DFT results

crystal  symmetry  case  functional  remark  result  experiment
Mo₂Ru₃Ni  P3m1  +0.75% shear strain between [11-20] and [1-100]  PET-OMat-S (machine-learned potential)  without LO-TO splitting  maximum zone-center phonon frequency (no LO-TO splitting) 245 1/cm  -
LiFeBr4  I-4  -  SevenNet-0 (machine-learned potential)  -  cell volume per atom 35.3 A^3/atom  -
K₂CdGeSe₄  I-4  -  rev-vdW-DF2  -  harmonic mean of the directional hole effective masses 0.592 m₀  -
Pb3CdSn2Se6  Amm2  -  DFT-PBEsol  without LO-TO splitting  maximum zone-center phonon frequency (no LO-TO splitting) 148 1/cm  -
V₃CrRu₄  Im-3m  -  PET-OMat-S (machine-learned potential)  doubtful: the cell and its end members may not have kept one structure  energy of mixing ΔE_mix (reference states: VRu and CrRu, both in space group Pm-3m) -18.44 meV atom⁻¹  -
CsAg2Cl3  Immm  -  WC  -  formation energy -1.10 eV atom⁻¹  -
RuO2  Pa-3  -  OFR2  -  cell volume per atom 9.4 A^3/atom  RuO2 (P42/mnm): volume = 10.46 Å³/atom (diffraction)
Sn₃Si₅  R3m  -  PET-MAD-S 1.6 (machine-learned potential)  -  softest optical mode frequency at q = 0 (negative if unstable) 37.67 1/cm  -
tetraarsenic pentasulfide (As₄S₅)  P2₁/m  -  r2SCAN+D3(BJ)  -  softest optical mode frequency at q = 0 (negative if unstable) 33.95 1/cm  -
In₂AlP₂As  I-4m2  at 2 GPa  DFT-r2SCAN  -  unit-cell parameter a 4.078 Å; unit-cell parameter c 17.32 Å; calculated density 4.538 g/cm3; mean distance to the closest neighbouring atom 2.468 Å; shortest Al–neighbor distance in the first coordination shell 2.387 Å; maximum first-shell Al–neighbour separation r_max 2.387 Å  -
CsKSb2SSe3  P1  -1.5% biaxial strain in the (001) plane  SevenNet-0 (machine-learned potential)  -  strain-induced change in total energy 0.830 meV atom⁻¹; mean in-plane stress σ∥ (positive = tensile) -0.231 GPa  -
Ag2ZnSiSe4  I-4  -  DFT-PBEsol  -  formation energy -0.35 eV atom⁻¹  -